DFT results

tetragonal AgCuAl2Te4 [I-4, No. 82]
functional: PBEsol
lowest zone-center optical phonon frequency (negative if imaginary): 43.09 cm-1
average κL at 300 K: 4.830 W/(m K)
phonon thermal conductivity perpendicular to the c-axis at 300 K: 4.997 W/(m K)
lattice thermal conductivity κL along c at 300 K: 4.497 W/(m K)
isotopically pure lattice thermal conductivity κ_pure at 300 K, averaged over x, y and z: 4.887 W/(m K)

cubic V7Ge [Pm-3, No. 200]
functional: PET-OMat-S (machine-learned potential)
GH: 74.68 GPa
isotropic Young's modulus in the Voigt–Reuss–Hill (VRH) scheme: 196.7 GPa
single-crystal elastic constant C11: 281.5 GPa
single-crystal elastic constant C12: 127.6 GPa
single-crystal elastic constant C44: 73.21 GPa
Poisson's ratio (Hill): 0.317

tetragonal FrCs4HBr4 [I4/m, No. 87], uniaxial strain ε = +3% along [100]
functional: r2SCAN+rVV10
E(ε) − E(0): 2.028 meV/atom
stress along the uniaxial loading direction (positive for tension): 0.477 GPa

L12 Pt3Ag [Pm-3m, No. 221]
functional: PBEsol
V/N: 15.3 Å^3/atom
experimental value: volume = 14.83 Å³/atom (diffraction)

triclinic NbTe2Br2 [P-1, No. 2]
functional: DD-PBE0
theoretical band-gap energy: 1.14 eV

orthorhombic SnGeSi4 [Imm2, No. 44], 0.5 GPa
functional: PBEsol
lowest zone-center optical phonon frequency (negative if imaginary): 71.00 cm-1
average κL at 300 K: 42.90 W/(m K)
isotopically pure lattice thermal conductivity κ_pure at 300 K, averaged over x, y and z: 48.05 W/(m K)

cubic RhPS [P2_13, No. 198]
functional: PBEsol
ΔHf: -0.84 eV per atom

orthorhombic HgMg4Se4Te [Imm2, No. 44]
functional: PBEsol
remark: doubtful
direction-averaged optical dielectric constant: 6.045
direction-averaged n(0): 2.459